First-principles data

- ThBa2P2N6 in #166: r²SCAN shifted to the HSE06 gap RI (long-wavelength limit) 2.22, ε_inf 4.92, n(589 nm) 2.30, birefringence Δn at long wavelengths 0.251, birefringence at 589 nm 0.294, Abbe number 21
- K2Sb2SO4F6 in #14: r²SCAN shifted to the HSE06 gap RI (long-wavelength limit) 1.61, ε_inf 2.61, n(589 nm) 1.64, birefringence Δn at long wavelengths 0.071, birefringence at 589 nm 0.081, Abbe number 42
- CaBe2P2 in P-3m1: r²SCAN shifted to the HSE06 gap RI (long-wavelength limit) 2.90, ε_inf 8.38, n(589 nm) 3.21, birefringence Δn at long wavelengths 0.125, birefringence at 589 nm 0.204, direct optical absorption onset E_onset at 1 μm⁻¹ 2.56 eV
- C10H15Br2Cl3O in #4: r²SCAN+rVV10 shifted to the HSE06 gap RI (long-wavelength limit) 1.70, ε_inf 2.88, n(589 nm) 1.72, birefringence Δn at long wavelengths 0.114, birefringence at 589 nm 0.128, Abbe number 41
- ScCe2Li3Se6 in #12: r²SCAN shifted to the HSE06 gap RI (long-wavelength limit) 2.27, ε_inf 5.14, n(589 nm) 2.35, birefringence Δn at long wavelengths 0.101, birefringence at 589 nm 0.119, direct optical absorption onset E_onset at 1 μm⁻¹ 3.00 eV
- Cd2Cs3Br2Cl5 in #139: r²SCAN+rVV10 shifted to the HSE06 gap RI (long-wavelength limit) 1.77, ε_inf 3.14, n(589 nm) 1.81, birefringence Δn at long wavelengths 0.021, birefringence at 589 nm 0.024, Abbe number 31
- C7H6CuN4 in #63: r²SCAN+rVV10 shifted to the HSE06 gap RI (long-wavelength limit) 1.72, ε_inf 2.98, n(589 nm) 1.76, birefringence Δn at long wavelengths 0.218, birefringence at 589 nm 0.245, Abbe number 29
- LiSbF6 in R-3: r²SCAN shifted to the HSE06 gap RI (long-wavelength limit) 1.43, ε_inf 2.04, n(589 nm) 1.43, birefringence Δn at long wavelengths 0.001, birefringence at 589 nm 0.001, Abbe number 90
- K3IrO4 in I4/mmm: r²SCAN shifted to the HSE06 gap RI (long-wavelength limit) 2.00, ε_inf 4.00, n(589 nm) 2.09, birefringence Δn at long wavelengths 0.507, birefringence at 589 nm 0.666, direct optical absorption onset E_onset at 1 μm⁻¹ 2.01 eV
- RuRaF6 in #166: r²SCAN shifted to the HSE06 gap RI (long-wavelength limit) 1.65, ε_inf 2.72, n(589 nm) 1.68, birefringence Δn at long wavelengths 0.026, birefringence at 589 nm 0.032, direct optical absorption onset E_onset at 1 μm⁻¹ 2.50 eV
- V2Ti2GaSe8 in #44: r²SCAN shifted to the HSE06 gap RI (long-wavelength limit) 3.29, ε_inf 10.8, n(589 nm) 3.59, birefringence Δn at long wavelengths 0.119, birefringence at 589 nm 0.762, direct optical absorption onset E_onset at 1 μm⁻¹ 1.04 eV
- BiMgF5 in P21/c: r²SCAN shifted to the HSE06 gap RI (long-wavelength limit) 1.59, ε_inf 2.54, n(589 nm) 1.61, birefringence Δn at long wavelengths 0.030, birefringence at 589 nm 0.031, Abbe number 50
- CuP4Se3Cl in #14: r²SCAN+rVV10 shifted to the HSE06 gap RI (long-wavelength limit) 2.56, ε_inf 6.56, n(589 nm) 2.77, birefringence Δn at long wavelengths 0.240, birefringence at 589 nm 0.311, direct optical absorption onset E_onset at 1 μm⁻¹ 2.56 eV
- (H3O)NO3 in Pna21: r²SCAN+rVV10 shifted to the HSE06 gap RI (long-wavelength limit) 1.59, ε_inf 2.53, n(589 nm) 1.61, birefringence Δn at long wavelengths 0.241, birefringence at 589 nm 0.255, Abbe number 45
- ZrLiRbTe3 in #11: r²SCAN+rVV10 shifted to the HSE06 gap RI (long-wavelength limit) 2.88, ε_inf 8.31, n(589 nm) 3.52, birefringence Δn at long wavelengths 0.584, birefringence at 589 nm 0.957, direct optical absorption onset E_onset at 1 μm⁻¹ 1.13 eV
- VAg3S4 in #215: r²SCAN+rVV10 shifted to the HSE06 gap RI (long-wavelength limit) 2.44, ε_inf 5.95, n(589 nm) 2.93, direct optical absorption onset E_onset at 1 μm⁻¹ 2.14 eV, calculated offset of the absorption onset above the band gap 0.38 eV, direct optical absorption onset E_onset at 10 μm⁻¹ 2.40 eV
- Cd2SeS in #115: r²SCAN+rVV10 shifted to the HSE06 gap RI (long-wavelength limit) 2.39, ε_inf 5.73, n(589 nm) 2.63, birefringence Δn at long wavelengths 0.001, birefringence at 589 nm 0.025, direct optical absorption onset E_onset at 1 μm⁻¹ 1.79 eV [lab value: Cd2SeS (alloy, P63mc): refractive index = 2.35 (film, transmission)]
- Y2As4O9 in #2: r²SCAN shifted to the HSE06 gap RI (long-wavelength limit) 1.95, ε_inf 3.80, n(589 nm) 1.99, birefringence Δn at long wavelengths 0.067, birefringence at 589 nm 0.074, Abbe number 30
- ReBa2CsO6 in #148: r²SCAN shifted to the HSE06 gap RI (long-wavelength limit) 2.08, ε_inf 4.31, n(589 nm) 2.17, birefringence Δn at long wavelengths 0.021, birefringence at 589 nm 0.024, Abbe number 16
- Ca3MnO4 in Pmmm: r²SCAN+U shifted to the HSE06 gap RI (long-wavelength limit) 1.88, ε_inf 3.54, n(589 nm) 1.91, birefringence Δn at long wavelengths 0.012, birefringence at 589 nm 0.014, Abbe number 38
- Sn3MnCs2O8 in #160: r²SCAN+U shifted to the HSE06 gap RI (long-wavelength limit) 1.77, ε_inf 3.15, n(589 nm) 1.81, birefringence Δn at long wavelengths 0.070, birefringence at 589 nm 0.080, direct optical absorption onset E_onset at 1 μm⁻¹ 4.24 eV
- Fe3B7O13F in R3c: r²SCAN+U shifted to the HSE06 gap RI (long-wavelength limit) 1.68, ε_inf 2.82, n(589 nm) 1.70, birefringence Δn at long wavelengths 0.018, birefringence at 589 nm 0.018, Abbe number 63
- VFeO4 in #12: r²SCAN+U shifted to the HSE06 gap RI (long-wavelength limit) 2.38, ε_inf 5.65, n(589 nm) 2.54, birefringence Δn at long wavelengths 0.164, birefringence at 589 nm 0.209, Abbe number 11
- RaNpP2O8 in #15: r²SCAN shifted to the HSE06 gap RI (long-wavelength limit) 1.78, ε_inf 3.15, n(589 nm) 1.80, birefringence Δn at long wavelengths 0.036, birefringence at 589 nm 0.040, Abbe number 51
- HfCs2Br4Cl2 in #12: r²SCAN+rVV10 shifted to the HSE06 gap RI (long-wavelength limit) 1.86, ε_inf 3.44, n(589 nm) 1.90, birefringence Δn at long wavelengths 0.046, birefringence at 589 nm 0.055, Abbe number 26
- Na2CeScSe4 in P2/m: r²SCAN+rVV10 shifted to the HSE06 gap RI (long-wavelength limit) 2.24, ε_inf 5.00, n(589 nm) 2.34, birefringence Δn at long wavelengths 0.143, birefringence at 589 nm 0.183, direct optical absorption onset E_onset at 1 μm⁻¹ 2.56 eV
- In2CuPS2 in #119: r²SCAN shifted to the HSE06 gap RI (long-wavelength limit) 2.86, ε_inf 8.16, n(589 nm) 3.00, birefringence Δn at long wavelengths 0.110, birefringence at 589 nm 0.047, direct optical absorption onset E_onset at 1 μm⁻¹ 1.01 eV
- PbCs2Br2F2 in #139: r²SCAN+rVV10 shifted to the HSE06 gap RI (long-wavelength limit) 1.80, ε_inf 3.24, n(589 nm) 1.85, birefringence Δn at long wavelengths 0.168, birefringence at 589 nm 0.197, Abbe number 25
- PdLi2K2O4 in #12: r²SCAN shifted to the HSE06 gap RI (long-wavelength limit) 2.14, ε_inf 4.59, n(589 nm) 2.27, birefringence Δn at long wavelengths 0.258, birefringence at 589 nm 0.319, Abbe number 11
- MgCdO2 in R3m: r²SCAN shifted to the HSE06 gap RI (long-wavelength limit) 1.91, ε_inf 3.65, n(589 nm) 2.08, birefringence Δn at long wavelengths 0.044, birefringence at 589 nm 0.041, direct optical absorption onset E_onset at 1 μm⁻¹ 2.19 eV
- KPuO5As in #15: r²SCAN shifted to the HSE06 gap RI (long-wavelength limit) 1.84, ε_inf 3.38, n(589 nm) 1.90, birefringence Δn at long wavelengths 0.306, birefringence at 589 nm 0.410, Abbe number 13
- MgCuGe2O6 in #15: r²SCAN shifted to the HSE06 gap RI (long-wavelength limit) 1.78, ε_inf 3.16, n(589 nm) 1.80, birefringence Δn at long wavelengths 0.047, birefringence at 589 nm 0.051, Abbe number 45